LaNiPdAs2 (I-4m2), +0.5% biaxial strain in the (110) plane by r2SCAN meta-GGA -> cell volume per atom 18.6 A^3/atom
zinc-blende SiGe (F-43m), +1.5% uniaxial strain along [110] by GFN1-xTB (tight binding) -> calculated minimum vertical band gap 1.773 eV
SrPt3Tl2 (P6/mmm) by TM -> mean density of states in a window of roughly ±0.2 eV centred on EF 0.292 states/eV per atom
BCl (P42/nmc), under 2 GPa by DD-RSH-CAM -> calculated band-gap energy 5.40 eV
Ta3Mo5 (Im-3m) by DFT (PBEsol) (remark: without LO-TO splitting) -> maximum zone-center phonon frequency (no LO-TO splitting) 250 1/cm
IrCu7 (Fm-3m) by DFT (PBEsol) -> lowest zone-center optical phonon frequency (negative if imaginary) 99.62 1/cm, electron-phonon coupling strength λ 0.153, electronic mean free path ℓ at 300 K 15.91 nm
Li2SnGeSe3S (Cm) by r2SCAN meta-GGA -> minimum distance from Ge to its nearest neighbors 2.249 angstrom, maximum first-shell bond length around germanium 2.377 angstrom
GaBAs2 (P-4m2), at 12 GPa by PET-OMAD-S+D3(BJ) (machine-learned potential) -> cell volume per atom 15.7 A^3/atom
MgHgZn2Te4 (R3m) by DFT (PBEsol) -> elastic constant C13 27.65 GPa, elastic constant C33 78.69 GPa, elastic constant C44 13.39 GPa, Poisson's ratio νH in the Hill approximation 0.331, longitudinal wave speed cL in a polycrystal 3.345 km s⁻¹, transverse acoustic velocity vT in polycrystalline form 1.680 km s⁻¹
Na2Se5 (C2/m) by MN15-L -> calculated minimum vertical band gap 1.415 eV
NbRuCo2 (P4/mmm), applied [001]–[110] shear of +1.5% by r2SCAN meta-GGA (remark: without LO-TO splitting) -> maximum zone-center phonon frequency (no LO-TO splitting) 240 1/cm
CaAgSeCl (R-3m), under biaxial strain of +3% in the (0001) plane by HSE06+D3 -> lattice strain perpendicular to the (0001) planes -5.747 %
6H-SiC (P63mc), +2.4% biaxial strain in the (0001) plane, other dimensions held by MEAM (force field) -> strain energy 21.59 meV atom⁻¹, average in-plane normal stress (+ tensile, − compressive) 13.29 GPa
Ta2Pd (P4/nmm), under 2 GPa by MS-B86bl -> cell volume per atom 16.6 A^3/atom
Ni2C (P-62m) by DFT (PBEsol) -> cell volume per atom 8.4 A^3/atom
GaAl2PAs2 (P3m1) by mBJ -> calculated minimum vertical band gap 2.216 eV
Sr2InSi (Amm2) by MS2 -> cell volume per atom 31.8 A^3/atom
Cu2In4SbPSe4 (C222), lattice fixed to that of Cu2In4SbPTe4 by r2SCAN meta-GGA -> mean nearest-neighbour distance 2.643 angstrom, mean distance between the selenium site and the 4 closest atoms 2.671 angstrom
SnHg3Se2Te2 (Fmm2) by DFT-LDA -> bulk elastic modulus 58 GPa
Ti6CoCuRh4 (I4/mmm) by DFT-LDA (remark: doubtful: it includes the strain energy of another functional's geometry) -> enthalpy of formation -0.57 eV atom⁻¹
ScPt2In (P4/mmm) by r2SCAN meta-GGA -> bulk elastic modulus 155 GPa
Cs2KRbAu2P2 (Pm) by evGW@r²SCAN -> calculated band-gap energy 1.95 eV
Cs2SiClBr5 (I4mm) by r2SCAN meta-GGA -> average electron effective mass 0.53 m0
AlB2P2As (Imm2), under 5 GPa by PBE0 -> calculated band-gap energy 1.58 eV
A-gadolinia, applied [1-100]–[0001] shear of +1.12% by HSE06 hybrid DFT (remark: without LO-TO splitting) -> maximum zone-center phonon frequency (no LO-TO splitting) 479 1/cm; vs experimental value: unstrained Gd2O3 (Ia-3): highest zone-centre phonon = 569 cm⁻¹ (powder, Raman)
CdTlAsSe (R3m) by PET-OMat-S (machine-learned potential) -> modulus of rigidity (Hill average) 16.30 GPa, Young's modulus (Voigt–Reuss–Hill average) 43.04 GPa, elastic constant C11 67.49 GPa, elastic constant C12 29.61 GPa, elastic constant C13 23.55 GPa, elastic constant C33 70.15 GPa
Sr2RhAuN (P4/mmm) by r2SCAN meta-GGA -> cell volume per atom 21.9 A^3/atom
CoB (cobalt monoboride) (P-6m2) by PBEsol+SOC -> mean density of states in a window of roughly ±0.2 eV centred on EF 0.425 states/eV per atom, mean magnitude of the group velocity on the Fermi surface 2.218 10⁵ m/s
Ga3P2Sb (Cm) by r2SCAN meta-GGA -> lowest zone-center optical phonon frequency (negative if imaginary) 52.78 1/cm
LaYO3 (lanthanum yttrium oxide) (C2/m) by MACE-MPA-0+D3(BJ) (machine-learned potential) -> cell volume per atom 14.9 A^3/atom
Be2Cd2ZnHgS6 (Cm), applied [100]–[010] shear of +2.25% by DFT (PBEsol) -> strain energy 0.560 meV atom⁻¹, τ_shear 0.396 GPa
RbCeS2 (R-3m), +2.4% uniaxial strain parallel to [1-100] by B1WC -> cell volume per atom 29.3 A^3/atom; vs experimental value: unstrained RbCeS2 (R-3m): volume = 29.77 Å³/atom (293 K, diffraction)